Computed values

compound  space group  system  method  remark  result  experiment
Hf₃NiS₆  R3̄, no. 148  -  r2SCAN  -  mean Bader atomic volume of nickel 11.0 Å^3; mean Bader atomic volume of hafnium 12.3 Å^3; mean Bader atomic volume of sulfur 24.2 Å^3  -
Co2Rh5Pt5  C2/m  -  r2SCAN  -  average Bader charge of Co 0.66 e; average Bader charge of Rh 0.08 e; average Bader charge of Pt -0.34 e  -
AgF₁₁Ir₂  I4/mcm, no. 140  -  HSE06  -  computed band gap 1.8 eV  -
Ag₂CuPd₉  P4/mmm, no. 123  -  r2SCAN  -  bare plasma frequency ω_pl 5.78 eV; Fermi-surface rms average of v_F 4.26 ×10⁵ m/s; product of resistivity and mean free path 7.99 ×10⁻¹⁶ Ω m²; lowest free-carrier plasma energy 5.61 eV; maximum plasma energy ħω_p 5.86 eV; ρ_0λ along the best axis 7.89 ×10⁻¹⁶ Ω m²  -
As₂O₂Sr₂Zn₃  I4/mmm, no. 139  -  r2SCAN  -  valence-band separation E_v1 − E_v2 0.00 eV  -
InMg₂Sc  Amm2, no. 38  -  r2SCAN  -  Sc 3d projected DOS at the Fermi level (states/eV per Sc atom) 1.16; In 5s projected DOS at the Fermi level (states/eV per In atom) 0.031; In 5p projected DOS at the Fermi level (states/eV per In atom) 0.24  -
Nd2CuGe2O8  Cm  -  HSE06  4f levels left out  computed minimum direct band gap 4.08 eV  -
CuIrZr₄  I422, no. 97  -  r2SCAN  -  shear modulus 28.2 GPa; Young's modulus (Y) 79.0 GPa; Poisson coefficient 0.40; ρ 8.82 g/cc; bulk modulus 131 GPa; A_U 0.74  -
Al₆CoSi₂  P6̄2m, no. 189  -  r2SCAN  -  Co 3d orbital occupancy per atom 8.1; barycentre of the filled part of the Co 3d band referenced to the Fermi energy -2.15 eV; Al 3p orbital occupancy per atom 2.0; barycentre of the filled part of the Al 3p band referenced to the Fermi energy -4.86 eV; Si 3p orbital occupancy per atom 3.1; barycentre of the filled part of the Si 3p band referenced to the Fermi energy -3.86 eV  -
La₃OSb₂  Pnma, no. 62  -  r2SCAN+rVV10  -  La 5d orbital occupancy per atom 1.8; barycentre of the filled part of the La 5d band referenced to the Fermi energy -2.96 eV; La 4f orbital occupancy per atom 0.2; barycentre of the filled part of the La 4f band referenced to the Fermi energy -2.68 eV; Sb 5s orbital occupancy per atom 1.5; barycentre of the filled part of the Sb 5s band referenced to the Fermi energy -9.22 eV  -
niobium nitride (NbN)  I4₁md, no. 109  -  r2SCAN with spin–orbit coupling  -  valence-band spin-splitting energy 18 meV; energy separation of the spin-split conduction bands 42 meV  -
SrLa7Cu4Sn4O24  Pm  -  r2SCAN  -  magnitude of the Cu spin magnetic moment with spin-orbit coupling 0.54 μ_B  -
AgAu₃La₆  P2₁/m, no. 11  -  r2SCAN  -  ρλ figure of merit along the worst transport axis 38.5 ×10⁻¹⁶ Ω m²  -
AsAu₂SbSr₂  P6̄m2, no. 187  121Sb Mössbauer spectrum  r2SCAN+rVV10  -  Sb isomer shift δ (vs. InSb) 1.64 mm/s; eQV_zz(Sb) 7.66 mm/s; antimony electric field gradient (V_zz) -17.5 ×10²¹ V/m²; quadrupole asymmetry parameter for antimony 0.00  -
IKO₆Pb₂  P2₁/c, no. 14  -  r2SCAN  -  electron effective mass along b 0.90 mₑ; out-of-plane (⊥ ab) electron effective mass m* 1.2 mₑ; electron effective mass m_e* along the a direction 6.9 mₑ  -
Ba₆NP₂Se  P2₁/c, no. 14  -  HSE06  -  computed band gap 0.0 eV  -
N₄SiTi₆  Cmcm, no. 63  -  r2SCAN  -  color coordinate L* 81; a* -2; CIELAB yellow-blue coordinate b* 6; C* 6  -
Co₄PdPt₅  P4/mmm, no. 123  -  r2SCAN  -  magnitude of the Co spin magnetic moment with spin-orbit coupling 2.21 μ_B; magnitude of the Pd spin magnetic moment with spin-orbit coupling 0.20 μ_B; magnitude of the Pt spin magnetic moment with spin-orbit coupling 0.38 μ_B; net spin magnetisation including spin-orbit coupling 10.35 μB per formula unit  -
hexagonal vanadium disilicide  -  -  r2SCAN  -  bulk modulus 188 GPa  bulk modulus 167.2 GPa (single crystal, Hill average of measured single-crystal elastic constants)
CuMn₂Pd₅  I4/mmm, no. 139  -  r2SCAN  -  average volume per atom 14 Å^3/atom  -
Ba2Sr3Mg2  Cmmm  -  r2SCAN  -  nearest-neighbour Sr–Mg distance 3.61 Å; nearest-neighbour Ba–Mg distance 3.76 Å; shortest Sr–Sr distance 4.23 Å  -
GeHgSe₄Tl₂  I4̄2m, no. 121  -  r2SCAN+rVV10  -  Tl 6s orbital occupancy per atom 1.9; thallium 6s band centre (filled states only, valence band top at zero) -4.66 eV; Tl 6p orbital occupancy per atom 1.1; Hg 5d orbital occupancy per atom 10; mercury 5d band centre (filled states only, valence band top at zero) -6.81 eV; Ge 4s orbital occupancy per atom 1.3  -
CdPd₂Yb₂  P4/mbm, no. 127  -  r2SCAN  -  imaginary part of the interband dielectric function at 0.5 eV 120; imaginary part of the interband dielectric function at 0.75 eV 63; imaginary part of the interband dielectric function at 1 eV 39; imaginary part of the interband dielectric function at 1.25 eV 27; imaginary part of the interband dielectric function at 1.5 eV 20; imaginary part of the interband dielectric function at 2 eV 16  -
KV3Sb5  P6/mmm  121Sb Mössbauer spectrum  r2SCAN+rVV10  -  average isomer shift relative to InSb -1.09 mm/s  -